DFT results

compound	space group	case	theory	remark	result	expt.
ZrTaNb$_2$N$_4$	Pmm2, orthorhombic	(001) plane strained biaxially by -1.2%	PBE	-	mean density of states in a window of roughly ±0.2 eV centred on E$_F$ 0.312 states/eV per atom	-
L12 Pt3Ag	Pm-3m	+1.5% biaxial strain in the (110) plane	PBEsol	-	mean density of states in a window of roughly ±0.2 eV centred on E$_F$ 0.898 states/eV per atom; E$_{strain}$ 7.636 meV atom⁻¹; average in-plane stress (tensile positive) 5.279 GPa	-
Ru2GeSi	Fm-3m	-	PBE	-	mean density of states in a window of roughly ±0.2 eV centred on E$_F$ 0.186 states/eV per atom; mean magnitude of the group velocity on the Fermi surface 8.404 10⁵ m/s; polycrystalline shear modulus in the Voigt-Reuss-Hill approximation 88.57 GPa; polycrystalline Young's modulus (Hill) 235.7 GPa; C$_{11}$ 442.9 GPa; C$_{12}$ 126.8 GPa	-
FeNiB2	Pmc21	+2.25% biaxial strain in the (001) plane, other dimensions held	revPBE	doubtful	mean density of states in a window of roughly ±0.2 eV centred on E$_F$ 0.202 states/eV per atom	-
Sn2SSe2Te	P3m1	+2% biaxial strain in the (0001) plane	PBE+D3(BJ)	-	mean density of states in a window of roughly ±0.2 eV centred on E$_F$ 0.223 states/eV per atom; E$_{strain}$ 5.975 meV atom⁻¹; average in-plane stress (tensile positive) 1.765 GPa	-
zirconium monosulfide	P4/nmm, tetragonal	-	optB88-vdW	-	mean density of states in a window of roughly ±0.2 eV centred on E$_F$ 0.656 states/eV per atom; mean magnitude of the group velocity on the Fermi surface 4.859 10⁵ m/s	-
L11 NiCu	-	-	PBEsol	doubtful	mean density of states in a window of roughly ±0.2 eV centred on E$_F$ 0.851 states/eV per atom; energy relative to the P-6m2 phase -26.83 meV atom⁻¹	-
Mo$_3$NbC$_3$Si	Immm, orthorhombic	using the Ta$_3$NbC$_3$Si cell parameters	PBE	-	mean density of states in a window of roughly ±0.2 eV centred on E$_F$ 0.814 states/eV per atom	-
LaPd$_5$	P6/mmm, hexagonal	-	rev-vdW-DF2	-	mean density of states in a window of roughly ±0.2 eV centred on E$_F$ 0.820 states/eV per atom	-
NbWO$_4$	I-4m2, tetragonal	-	r2SCAN	-	mean density of states in a window of roughly ±0.2 eV centred on E$_F$ 0.229 states/eV per atom	-
MoReS$_2$Se$_2$	P-6m2, hexagonal	uniaxially strained by +0.75% along [11-20]	optB88-vdW	-	mean density of states in a window of roughly ±0.2 eV centred on E$_F$ 0.518 states/eV per atom; E$_{strain}$ 0.662 meV atom⁻¹; axial stress under uniaxial loading (tensile positive) 0.991 GPa	-
rutile palladium(IV) oxide	-	-	PBE	-	mean density of states in a window of roughly ±0.2 eV centred on E$_F$ 0.846 states/eV per atom	-
LaCu$_2$	P6/mmm, hexagonal	-	RPBE	-	mean density of states in a window of roughly ±0.2 eV centred on E$_F$ 0.632 states/eV per atom; mean magnitude of the group velocity on the Fermi surface 5.301 10⁵ m/s	-
HfZr$_2$C$_3$	P-3m1, trigonal	using the HfTa$_2$C$_3$ cell parameters	PBE	-	mean density of states in a window of roughly ±0.2 eV centred on E$_F$ 0.138 states/eV per atom; polarization-averaged intraband plasma energy 3.356 eV; ω$_p$ (basal plane) 3.331 eV; c-axis Drude plasma frequency 3.406 eV; ⟨ρλ⟩ (orientational average) 29.20 10⁻¹⁶ Ω m²; ρλ figure of merit for basal-plane transport 29.73 10⁻¹⁶ Ω m²	-
MgPd$_2$Sn$_2$	P4/nmm, tetragonal	-	PBEsol	doubtful	mean density of states in a window of roughly ±0.2 eV centred on E$_F$ 0.411 states/eV per atom	-
HoCoCd$_2$Ga$_3$	P-4m2, tetragonal	(001) plane strained biaxially by +1.5%	PBE	-	mean density of states in a window of roughly ±0.2 eV centred on E$_F$ 0.804 states/eV per atom; spin polarisation of the electronic states near the Fermi level -37.30 %; maximum atom-resolved spin moment 3.568 Bohr magnetons; E$_{strain}$ 2.693 meV atom⁻¹; average in-plane stress (tensile positive) 1.532 GPa	-
SrCuOTe	Cmcm, orthorhombic	-	PBEsol	-	mean density of states in a window of roughly ±0.2 eV centred on E$_F$ 0.523 states/eV per atom	-
BaFe$_2$HfO$_6$	P4/mmm, tetragonal	-	revPBE	-	mean density of states in a window of roughly ±0.2 eV centred on E$_F$ 0.598 states/eV per atom; spin polarisation of the electronic states near the Fermi level -64.78 %	-
TaTiSiGe	Pm, monoclinic	using the ZrTiSiGe cell parameters	PBE	-	mean density of states in a window of roughly ±0.2 eV centred on E$_F$ 0.604 states/eV per atom	-
HfTiN2	Pmmn	-	PBEsol	-	mean density of states in a window of roughly ±0.2 eV centred on E$_F$ 0.357 states/eV per atom	-
Ti$_5$TaC$_4$	P3m1, trigonal	-	RPBE	-	mean density of states in a window of roughly ±0.2 eV centred on E$_F$ 0.497 states/eV per atom; spin polarisation of the electronic states near the Fermi level 18.83 %; maximum atom-resolved spin moment 0.206 Bohr magnetons	-
PtCoO$_2$ delafossite	-	-	PW91	doubtful	mean density of states in a window of roughly ±0.2 eV centred on E$_F$ 0.154 states/eV per atom; mean magnitude of the group velocity on the Fermi surface 6.447 10⁵ m/s	-
MnP-type IrSi	Pnma	at 7.5 GPa	r2SCAN	-	mean density of states in a window of roughly ±0.2 eV centred on E$_F$ 0.328 states/eV per atom; melting temperature 2131 K	IrSi (Pnma) at ambient pressure: melting point = 1980 K
CuCdInO$_3$	P3m1, trigonal	-	PBEsol	-	mean density of states in a window of roughly ±0.2 eV centred on E$_F$ 0.300 states/eV per atom	-
WReO$_6$	P4/mmm, tetragonal	under 3 GPa pressure	LDA	-	mean density of states in a window of roughly ±0.2 eV centred on E$_F$ 0.162 states/eV per atom	-
Mo$_3$C$_2$	P6$_3$/mmc, hexagonal	using the Ti$_3$C$_2$ cell parameters	r2SCAN	-	mean density of states in a window of roughly ±0.2 eV centred on E$_F$ 0.586 states/eV per atom	-
Si3Al	I4/mmm	at 8 GPa	PBE	-	mean density of states in a window of roughly ±0.2 eV centred on E$_F$ 0.403 states/eV per atom; mean magnitude of the group velocity on the Fermi surface 13.60 10⁵ m/s	-
TaSi$_3$C$_2$Ge$_2$	Cmm2, orthorhombic	under 5 GPa pressure	GFN1-xTB (tight binding)	-	mean density of states in a window of roughly ±0.2 eV centred on E$_F$ 0.538 states/eV per atom	-
MnCoPd$_6$	P4/mmm, tetragonal	-	r2SCAN	-	mean density of states in a window of roughly ±0.2 eV centred on E$_F$ 0.810 states/eV per atom; spin polarisation of the electronic states near the Fermi level -41.89 %; maximum atom-resolved spin moment 4.130 Bohr magnetons	-
Sc$_3$Zn	Pm-3m, cubic	-	RPBE	-	mean density of states in a window of roughly ±0.2 eV centred on E$_F$ 1.464 states/eV per atom; mean magnitude of the group velocity on the Fermi surface 1.711 10⁵ m/s	-
WCu	P4/nmm, tetragonal	(100) plane strained biaxially by +1.6%	PBE	-	mean density of states in a window of roughly ±0.2 eV centred on E$_F$ 0.580 states/eV per atom; mean magnitude of the group velocity on the Fermi surface 3.730 10⁵ m/s	-
K$_2$AuInI$_6$	P4/mmm, tetragonal	-	LDA	doubtful	mean density of states in a window of roughly ±0.2 eV centred on E$_F$ 0.114 states/eV per atom	-